First-principles data

hexagonal Li2CuAs(0001) slab (space group P63/mmc)
functional: r2SCAN+rVV10
surface energy: 0.5 J/m²

Ti48PS24 (space group P2/m), no spin
functional: r²SCAN
volume: 15 Å³ per atom

TiCo6P4 (space group P-6m2)
functional: r²SCAN
computed band gap: 0.0 eV

orthorhombic Ni2Se (space group Cmcm)
functional: r²SCAN
shear modulus: 25 GPa
Young's modulus: 60 GPa

tetragonal K2NiO2 (space group I4/mmm)
functional: r2SCAN+U
bulk modulus: 34 GPa

monoclinic CuSi2Sb3 (space group Cc)
functional: r²SCAN
density: 5.08 g/cm³
energy above competing phases: 144 meV/atom
cohesive energy: 3.35 eV/atom

tetragonal Ba3Y2O6 (space group I4/mmm)
functional: r²SCAN
density-of-states mass of the electrons: 2.30 mₑ
density-of-states mass of the holes: 2.72 mₑ
electrons' least distance to the next band, among the states near their edge: 1.93 eV
electron mass in the lightest direction: 0.88 mₑ
distance from the electrons' edge to the other spin's: 0.00 eV
electrons' distance to the next band at their edge: 2.02 eV

tetragonal AgGaSe2(112) slab (space group P-4m2)
functional: r2SCAN+rVV10
surface energy: 0.4 J/m²

monoclinic BaGa2As2 (space group P2/m)
functional: r2SCAN+rVV10
bulk modulus: 55 GPa

monoclinic Mg2BN2Br (space group C2/c)
functional: r2SCAN+rVV10
formation energy: -1.3 eV per atom

hexagonal SrMg5(10-13) slab (space group P63/mmc)
functional: r²SCAN
surface energy: 0.7 J/m²

tetragonal Cu2AlBSe4 (space group I-4)
functional: r2SCAN+rVV10
elongation of the equilibrium shape: 1.24
flatness of the equilibrium shape: 1
share of the equilibrium shape on its main form of face: 53 %
mean surface energy of the equilibrium shape: 0.56 J/m²
formation energy of a 5 nm particle: -0.363 eV per atom
sphericity of the equilibrium shape: 0.92

orthorhombic AgZn3InS5 (space group C2221)
functional: r²SCAN
formation energy: -0.8 eV per atom

orthorhombic perovskite ScAlO3
functional: HSE06 with spin-orbit coupling where it matters, over all directions
mean electron effective mass: 3.25 electron masses

monoclinic Cd2Te3O9 (space group P21/c)
functional: HSE06
computed least direct gap: 3.60 eV

trigonal GaGeO3 (space group P-31m), vanadium on the Ga site
functional: the study of a defect (r2SCAN, against HSE06's band edges)
defect's formation energy in mid-gap, under the growth that favours it: 0.15 eV

cubic Cd3BeSe4 (space group P-43m)
functional: HSE06+D3
volume: 24 Å³ per atom

orthorhombic RaSc2O4 (space group Pnma)
functional: r²SCAN
formation energy: -3.4 eV per atom

tetragonal TcBe4Cd3Sn8P16 (space group I-4)
functional: r²SCAN
computed band gap: 0.0 eV

PdInSb (space group F-43m)
functional: r²SCAN
formation energy: -0.4 eV per atom

orthorhombic LuCoSn(101) slab (space group Pnma)
functional: r²SCAN
remark: on (101), with the saddle 0.51 eV below the gas
barrier to splitting gaseous NH3 in r2SCAN: 0.00 eV

Lu12Sb3PO28 (space group C2/m)
functional: r2SCANh
net magnetic moment: 0.0 μB per atom

pyrochlore Y2Ti2O7 (space group Fd-3m), non-spin-polarized
functional: r2SCAN+rVV10
computed least direct gap: 3.31 eV

tetragonal Nb6OsPd (space group I4/mmm)
functional: r²SCAN
formation energy: -0.2 eV per atom

orthorhombic Cs3TlBi2 (space group Ibam)
functional: r2SCAN+rVV10
density: 5.76 g/cm³
energy above competing phases: 36 meV/atom
cohesive energy: 2.08 eV/atom

tetragonal Y2Ru5Ga9(114) slab (space group I4/mmm)
functional: r²SCAN
surface energy: 1.6 J/m²

triclinic Ag(SeO3)Cl (space group P-1)
functional: r2SCAN+rVV10
formation energy: -0.5 eV per atom

tetragonal BiScO4 (space group I41md)
functional: HSE06
computed least direct gap: 1.36 eV
computed band gap with spin-orbit coupling: 1.39 eV

Th2CI3 (space group C2/m), (10-1) surface
functional: r2SCAN+D4
surface energy: 0.1 J/m²

rock-salt ScS (space group Fm-3m), compare: structure
functional: RPBE
volume in RPBE: 18.27 Å³ per atom
formation energy in RPBE: -1.759 eV per atom
expt.: volume 17.23 Å³/atom (diffraction), formation enthalpy -413 kJ/mol, or -2.14 eV/atom (NaCl type, 298 K)

rhombohedral AgIrS2 (space group R-3m)
functional: DD-r2SCANH with spin-orbit coupling
computed band gap: 1.7 eV

SrZrNi2As2 (space group P63/mmc)
functional: r²SCAN
shear modulus: 51 GPa
Young's modulus: 133 GPa